{"compound": "BiAlO3", "space_group": "Pcca", "method": "DFT-LDA", "remark": "doubtful: it includes the strain energy of another functional's geometry", "enthalpy of formation [eV per atom]": -2.38}
{"compound": "Cd3Y2Si2", "space_group": "C2/m", "method": "DFT (PBEsol)", "Debye temperature (elastic) [K]": 316.1}
{"compound": "OsLiP2O6", "space_group": "R3m", "method": "TASK", "net spin moment [Bohr magnetons per atom]": 0.30}
{"compound": "RuTaSi", "space_group": "Pnma", "method": "DFT-LDA", "near-Fermi-level density of states (DOS, window half-width ≈ 0.4 eV) [states/eV per atom]": 0.612}
{"compound": "C6H18SSi2", "space_group": "C2/c", "system": "P = 8 GPa", "method": "r²SCAN+rVV10", "V/N [Å³/atom]": 7.1, "lab value": "C6H18SSi2 (C2/c) at ambient pressure: volume = 10.43 Å³/atom (100 K, diffraction)"}
{"compound": "NbAs (niobium monoarsenide)", "space_group": "I41md", "system": "[001], [110] shear strain component = +2.25%", "method": "r2SCAN meta-GGA", "computed energy band gap [eV]": 0.00, "lab value": "unstrained NbAs (I41md): band gap = 0 eV (metallic, no gap)"}
{"compound": "Ru3HfC", "space_group": "Pm-3m", "method": "OFR2", "V/N [Å³/atom]": 13.3}
{"compound": "SiC2N4", "space_group": "Pn-3m", "system": "+3.6% biaxial strain in (111), no Poisson relaxation", "method": "evGW@r²SCAN", "median of the optical transition energies [eV]": 10.51}
{"compound": "CdCO3", "space_group": "R-3c", "system": "on the lattice of ZnCO3", "method": "DFT (PBEsol)", "average electron effective mass [m0]": 0.69}
{"compound": "Bi2SrS4", "space_group": "Cmcm", "method": "TPSS", "median of the optical transition energies [eV]": 3.500}
{"compound": "Cu3FeTa4", "space_group": "Pmmm", "method": "mBEEF", "net spin moment [Bohr magnetons per atom]": 0.17}
{"compound": "Pb3Cd2ZnV", "space_group": "C2/m", "method": "DFT (PBEsol)", "remark": "not the ground state", "⟨dNN⟩ (Pb site, 10-fold coordination) [angstrom]": 3.122}
{"compound": "Ir4ZnGa3", "space_group": "P4/mmm", "method": "PET-MAD-S 1.6 (machine-learned potential)", "bulk elastic modulus [GPa]": 216}
{"compound": "SrCaY4O8", "space_group": "F-43m", "method": "DFT (PBEsol)", "harmonic average of the effective mass of holes over crystal directions [m0]": 1.555, "Voigt–Reuss–Hill shear modulus [GPa]": 44.12, "E_Hill [GPa]": 117.8, "C11 [GPa]": 157.7, "C12 [GPa]": 99.17}
{"compound": "CoBaC2O6", "space_group": "R-3m", "system": "treated as non-magnetic", "method": "HSE06 hybrid DFT", "near-Fermi-level density of states (DOS, window half-width ≈ 0.4 eV) [states/eV per atom]": 0.211}
{"compound": "Ni3Fe2Ge", "space_group": "P-3m1", "method": "SevenNet-l3i5 (machine-learned potential)", "V/N [Å³/atom]": 11.7}